Q: What does PBEsol give for a (110) slab of Au1 Pt2 Zn3 [P4/mmm] (8.0 Å film)?
A: The theoretical energy band gap is 0.00 eV.

Task: estimate the r2SCAN+SOC result for NbAu2 [P6/mmm].
Answer: average DOS within approximately ±0.4 eV of the Fermi level 0.343 states/eV per atom

Q: What does r2SCAN give for In_{Ti} (next to 10 Pd and 4 Ti) in Pd5 Ti3 [P4/mmm] (1 in 12)?
A: The cell length a is 3.286 angstrom, the c is 11.47 angstrom, the mean dopant-site bond length (CN = 14) is 2.959 angstrom and the relative variation of the volume per atom is 0.867 %.

Task: estimate the HSE06 result for Au1 Ba8 In2 [C2/m] (remark: doubtful: it includes the strain energy of another functional's geometry).
Answer: formation energy -0.32 eV per atom

Q: What does rMS-RPBEl give for Ag1 C2 K1 [P42/mmc]?
A: The effective mass of electrons is 0.42 mₑ.

Q: What does r2SCAN+rVV10 give for Al1 O3 Sb1 [R3m]?
A: The V/N is 11.2 Å³/atom.

Task: estimate the SOGGA result for dicobalt silicide [Pnma].
Answer: average DOS within approximately ±0.4 eV of the Fermi level 1.017 states/eV per atom, spin polarisation near the Fermi level -7.30 % and largest local magnetic moment (spin contribution) 0.390 Bohr magnetons

Task: estimate the SG4 result for Pt_{Ni} in Ni1 Sc1 Sn1 [F-43m] (1 in 8).
Answer: average DOS within approximately ±0.4 eV of the Fermi level 0.897 states/eV per atom

Task: estimate the MACE-MPA-0 (machine-learned potential) result for a (100) slab of Hf4 Se1 [I-42d] (4.1 Å film).
Answer: surface energy per unit area 1.53 J/m^2

Task: estimate the r2SCAN result for P_{N} in N4 W1 Zn3 [I-42m] (1 in 16).
Answer: theoretical widest DOS gap near the Fermi level E_F 1.542 eV and theoretical occupied-unoccupied gap 1.542 eV
When undoped N4 W1 Zn3 (Pmn21) is measured, the band gap is 4.0 eV (powder, diffuse reflectance).

Task: estimate the LDA result for a (010) slab of Ga1 Pt1 Sc1 [Pnma] (8.7 Å film) (remark: doubtful: it includes the strain energy of another functional's geometry).
Answer: surface energy per unit area 1.87 J/m^2

Task: estimate the HSE06 result for Ti_{Ni}[0] (site 2 of 3) in Ni3 Pt4 Si8 Ti1 [Pm] (32-atom cell).
Answer: average DOS within approximately ±0.4 eV of the Fermi level 0.293 states/eV per atom

Task: estimate the PBEsol result for C1 Mo3 N5 Ta3 [P2].
Answer: average DOS within approximately ±0.4 eV of the Fermi level 0.316 states/eV per atom, isotropic shear modulus μ (Hill approximation) 233.4 GPa, polycrystalline Young's modulus (Hill) 577.6 GPa, ω_max(Γ) of the simulation cell 684.9 cm⁻¹, mixing energy relative to TaMoN2 and TaMoC2 in the Pmm2 structure -59.43 meV/atom and Hill-averaged Poisson ratio 0.237

Q: What does r2SCAN+D3(BJ) give for the (11-20) surface of BaSrPdAl [R3m] (6.6 Å film)?
A: The surface energy per unit area is 0.68 J/m^2.

Q: What does HSE06 give for ZrInSeS [R3m]?
A: The average DOS within approximately ±0.2 eV of the Fermi level is 0.421 states/eV per atom and the Fermi-surface average of v_F is 5.108 10⁵ m/s.

Q: What does AM05 give for a neutral Y vacancy (site 1 of 2) in CaY2HfAs4 [P2/m] (32-atom cell)?
A: The average DOS within approximately ±0.4 eV of the Fermi level is 0.308 states/eV per atom.

Q: What does HSE06+D3 give for a two-dimensional structure of Hf3 S9 Te1 Zr2 [Cm] (2 layers) (remark: doubtful)?
A: The E_vac − E_CBM is 4.93 eV.

Q: What does PET-OMAD-S (machine-learned potential) give for Cu1 Ga2 Te4 [I-42m] (remark: without LO-TO splitting)?
A: The maximum zone-center phonon frequency (no LO-TO splitting) is 224 cm⁻¹.

Q: What does SCAN+rVV10 give for Cd4 O2 Se1 Te1 [I-4]?
A: The formation energy is -0.81 eV per atom.

Q: What does PBEsol give for Ta5Rh [Cmmm]?
A: The lowest q = 0 optical phonon frequency ν_opt (minus sign if imaginary) is 99.45 cm⁻¹.

Task: estimate the PET-MAD-S 1.6 (machine-learned potential) result for KScSe2 [R3m].
Answer: V/N 26.3 Å³/atom

Q: What does HSE06+D3 give for a sheet of RhSbSe4 [C2/m] (4 layers)?
A: The IP is 5.89 eV.

Task: estimate the PBEsol result for Ti2VSi2 [P4/mbm].
Answer: average DOS within approximately ±0.4 eV of the Fermi level 0.622 states/eV per atom

Task: estimate the HSE06 result for Zn_{Hf} in c-trihafnium tetranitride (4.17% Zn).
Answer: theoretical widest DOS gap near the Fermi level E_F 2.016 eV and theoretical occupied-unoccupied gap 0.000 eV
Measurements on undoped Hf3N4 (I-43d) find a band gap of 2.05 eV (soft X-ray absorption and emission spectroscopy).